- Pb₂SnSTe₂ (Cm): DFT-PBEsol V/N 29.8 Å^3/atom
- AgCuTl₂Cl₆ (I4/mmm): DFT-r2SCAN V/N 24.7 Å^3/atom
- 2H-LiNbS₂: DFT-PBEsol V/N 15.4 Å^3/atom; vs lab value: volume 15.49 Å³/atom (diffraction)
- Nb₈Pb (I4/mmm): DFT-HSE06 V/N 18.5 Å^3/atom
- TiTaGe (I4/mmm): DFT-PBEsol V/N 16.7 Å^3/atom
- CaO₂ (Immm): LAK V/N 13.0 Å^3/atom
- Zr₂Co (I4/mcm): MACE-MPA-0 (machine-learned potential) V/N 18.5 Å^3/atom; vs lab value: volume 18.62 Å³/atom (diffraction)
- TaRu₃Ge₂ (P4/mmm): DFT-PBEsol V/N 14.1 Å^3/atom